Simulation summary

Calculations on HfFe2InSb (I4mm, No. 107) with DFT (PBE) yield a lattice constant a of 3.748 Å, a lattice constant c of 13.49 Å, a density of 9.231 g/cm³ and a mean distance to the nearest neighbour of 2.702 Å.
Calculations on CuCoF5 (Pnma, No. 62) with PBE+U yield a lattice constant a of 6.201 Å, a lattice constant b of 7.541 Å and a lattice constant c of 7.892 Å.
With DFT (PBEsol), we obtain for PdNi3Ge2Si2 (Pm, No. 6) a lattice constant a of 5.341 Å, a lattice constant b of 3.408 Å, a lattice constant c of 5.785 Å, a density of 7.631 g/cm³, a mean distance to the nearest neighbour of 2.327 Å and a β of the conventional cell of 90.47 °.
With DFT (PBE), we obtain for an isolated sheet of GeBiSbTe4 a lattice constant a of 4.323 Å, a mean distance to the nearest neighbour of 3.025 Å and a height between the outermost atoms of 10.97 Å.
With PBE+D3(BJ), we obtain for HgPSe3 (C2/m) (-1% biaxial strain in the (001) plane) a lattice constant a of 6.540 Å, a lattice constant b of 11.24 Å, a lattice constant c of 7.077 Å, a density of 6.292 g/cm³, a mean distance to the nearest neighbour of 2.319 Å and a shortest distance from Se to its first shell of neighbours of 2.195 Å. Experimentally, unstrained HgPSe3 (monoclinic, C2/c) has a density of 6.05 g/cm³ (directly measured, not X-ray).
Calculations on LaP5 (P21/m) (+1.5% biaxial strain in the (001) plane) with DFT (PBEsol) (remark: doubtful: this method may have relaxed the cell to another structure than the given one) yield a lattice constant a of 4.699 Å, a lattice constant b of 9.752 Å, a lattice constant c of 5.602 Å, a density of 4.021 g/cm³, a mean distance to the nearest neighbour of 2.314 Å and a shortest distance from La to its first shell of neighbours of 2.878 Å. In experiments on LaP5 (P21/m), a = 4.885, b = 9.673, c = 5.577 Å (diffraction, on the paper's own axes).
With DFT (PBEsol), we obtain for ordered NiGe0.5Si0.5 (Pmm2, No. 25) a lattice constant a of 3.072 Å, a lattice constant b of 3.309 Å, a lattice constant c of 14.24 Å, a density of 7.504 g/cm³, a mean distance to the nearest neighbour of 2.324 Å and a shortest distance from Ge to its first shell of neighbours of 2.371 Å.
With DFT (PBEsol), we obtain for TiNb2CN2 (Imm2, No. 44) (+2.25% [001] uniaxial strain) a lattice constant a of 3.039 Å, a lattice constant b of 4.322 Å, a lattice constant c of 9.509 Å, a density of 7.277 g/cm³, a mean distance to the nearest neighbour of 2.142 Å and a shortest distance from Nb to its first shell of neighbours of 2.163 Å.
Calculations on LaCrSb3 (lanthanum chromium triantimonide) (Pbcm, No. 57) with DFT (PBE) yield a lattice constant a of 13.33 Å, a lattice constant b of 6.295 Å, a lattice constant c of 6.181 Å, a density of 7.120 g/cm³ and a mean distance to the nearest neighbour of 2.921 Å. Experimentally, it has a = 13.284, b = 6.212, c = 6.119 Å (295 K, neutron powder diffraction, on the paper's own axes).
Calculations on Au2CuSn3 (P63/mcm, No. 193) ((0001)-plane biaxial strain: +2%) with DFT (PBEsol) yield a lattice constant a of 7.513 Å, a lattice constant c of 5.333 Å, a density of 10.36 g/cm³, a mean distance to the nearest neighbour of 2.688 Å, a shortest distance from Cu to its first shell of neighbours of 2.667 Å and a longest distance from Cu to its first shell of neighbours of 2.710 Å.
With DFT (PBEsol), we obtain for Sc2LuAlO6 (P-6m2, No. 187) (+1.5% [0001] uniaxial strain) a lattice constant a of 3.410 Å, a lattice constant c of 11.91 Å, a density of 5.370 g/cm³, a mean distance to the nearest neighbour of 2.011 Å, a shortest distance from Al to its first shell of neighbours of 1.822 Å and a longest distance from Al to its first shell of neighbours of 1.969 Å.
Calculations on SiSn (Imm2) with DFT-LDA yield a lattice constant a of 4.172 Å, a lattice constant b of 4.221 Å, a lattice constant c of 17.88 Å, a density of 4.645 g/cm³ and a mean distance to the nearest neighbour of 2.521 Å.
Calculations on NaFeP2O7 (P21, No. 4) with PBE+U yield a lattice constant a of 4.903 Å, a lattice constant b of 8.232 Å, a lattice constant c of 7.158 Å and a β of the conventional cell of 106.9 °.
With PBE+U, we obtain for Cd2FeNiO5 (Ima2, No. 46) a lattice constant a of 14.77 Å, a lattice constant b of 5.537 Å and a lattice constant c of 5.442 Å.
With r2SCAN meta-GGA, we obtain for Zr4Al3C6 (P63/mmc, No. 194) (+1% [11-20] uniaxial strain) a lattice constant a of 3.351 Å, a lattice constant c of 32.98 Å, a density of 5.331 g/cm³, a mean distance to the nearest neighbour of 2.168 Å, a shortest distance from Al to its first shell of neighbours of 1.939 Å and a longest distance from Al to its first shell of neighbours of 2.061 Å.
Calculations on Hf4IrNi (F-43m, No. 216) with DFT (PBE) yield a lattice constant a of 12.17 Å.
Calculations on Ga2AlInAsBi3 (Cm) (-1% uniaxial strain along [010]) with DFT (PBEsol) yield a lattice constant a of 14.78 Å, a lattice constant b of 4.362 Å, a lattice constant c of 7.710 Å, a density of 6.662 g/cm³, a mean distance to the nearest neighbour of 2.627 Å and a shortest distance from Al to its first shell of neighbours of 2.557 Å.
With DFT (PBE), we obtain for RbAu3S2 (C2/m, No. 12) a lattice constant a of 20.68 Å, a lattice constant b of 4.456 Å, a lattice constant c of 8.490 Å, a density of 6.881 g/cm³, a mean distance to the nearest neighbour of 2.510 Å and a β of the conventional cell of 113.9 °.
With DFT (PBEsol), we obtain for CdZnSeTe (P3m1, No. 156) (+0.8% [11-20] uniaxial strain) a lattice constant a of 4.260 Å, a lattice constant c of 7.121 Å, a density of 5.670 g/cm³, a mean distance to the nearest neighbour of 2.585 Å, a shortest distance from Zn to its first shell of neighbours of 2.546 Å and a longest distance from Zn to its first shell of neighbours of 2.627 Å.
With DFT (PBEsol), we obtain for a sheet of Mo4SSeTe6 a lattice constant a of 3.357 Å, a lattice constant b of 6.181 Å, a mean distance to the nearest neighbour of 2.610 Å, a height between the outermost atoms of 10.55 Å, a shortest distance from Te to its first shell of neighbours of 2.677 Å and a longest distance from Te to its first shell of neighbours of 2.805 Å.
Calculations on Mn3CoNi4 (Cmmm, No. 65) ((001)-plane biaxial strain: -0.8%) with DFT (PBE) yield a lattice constant a of 5.254 Å, a lattice constant b of 13.44 Å, a lattice constant c of 2.680 Å, a density of 8.044 g/cm³, a mean distance to the nearest neighbour of 2.500 Å and a shortest distance from Co to its first shell of neighbours of 2.486 Å.
Calculations on nevskite (bismuth monoselenide) with PBE+D3(BJ) yield a lattice constant a of 4.217 Å, a lattice constant c of 22.61 Å, a density of 8.238 g/cm³, a mean distance to the nearest neighbour of 2.933 Å, a shortest distance from Se to its first shell of neighbours of 2.869 Å and a longest distance from Se to its first shell of neighbours of 3.086 Å. As measured, it has a = 5.99 Å (298 K) and a density of 7.98 g/cm³.
Calculations on Sc2GeSiO7 (Cm) with DFT (PBEsol) (remark: doubtful) yield a lattice constant a of 6.477 Å.
With DFT (PBEsol), we obtain for KHgSb (P63/mmc, No. 194) (-1.5% [1-100] uniaxial strain) a lattice constant a of 4.758 Å, a lattice constant c of 10.18 Å, a density of 5.946 g/cm³, a mean distance to the nearest neighbour of 3.081 Å, a shortest distance from Sb to its first shell of neighbours of 2.762 Å and a longest distance from Sb to its first shell of neighbours of 2.766 Å. Experiment gives unstrained KHgSb (P63/mmc) a = 4.78, c = 10.22 Å (powder diffraction).